NbNi [R3̄m, No. 166]
functional: r2SCAN+rVV10
incompressibility: 215 GPa

tricalcium aluminate [R3̄, No. 148]
functional: r2SCAN+rVV10
incompressibility: 116 GPa

AcHf₄N₆ [Cmcm, No. 63]
functional: r2SCAN
incompressibility: 216 GPa

ReCo₅Al₄ [P4/mmm, No. 123]
functional: r2SCAN
incompressibility: 187 GPa

Sc₂RuAl₃ [P6₃/mmc, No. 194]
functional: r2SCAN
incompressibility: 119 GPa

Zr2As3Se [P4mm]
functional: r2SCAN+rVV10
incompressibility: 120 GPa

larnite (dicalcium silicate)
functional: r2SCAN+rVV10
incompressibility: 114 GPa
expt.: bulk modulus 103 GPa (powder)

ReOs [P-6m2]
functional: r2SCAN
incompressibility: 414 GPa

MgZnS₂ [I4̄2d, No. 122]
functional: r2SCAN+rVV10
incompressibility: 70 GPa

RuTaO4 [I41md]
functional: r2SCAN
incompressibility: 253 GPa

BaCuInS₃ [Cmcm, No. 63]
functional: r2SCAN
incompressibility: 58 GPa

In3CrF6 [R-3]
functional: r2SCAN+U
incompressibility: 25 GPa

Mg₂SeS [P4̄m2, No. 115]
functional: r2SCAN
incompressibility: 55 GPa

Sr₃GaN₃ [P6₃/m, No. 176]
functional: r2SCAN+rVV10
incompressibility: 71 GPa

Mg₉Ge₅ [P6₃/m, No. 176]
functional: r2SCAN
incompressibility: 59 GPa

HfTi₃ [P6₃/mmc, No. 194]
functional: r2SCAN+rVV10
incompressibility: 116 GPa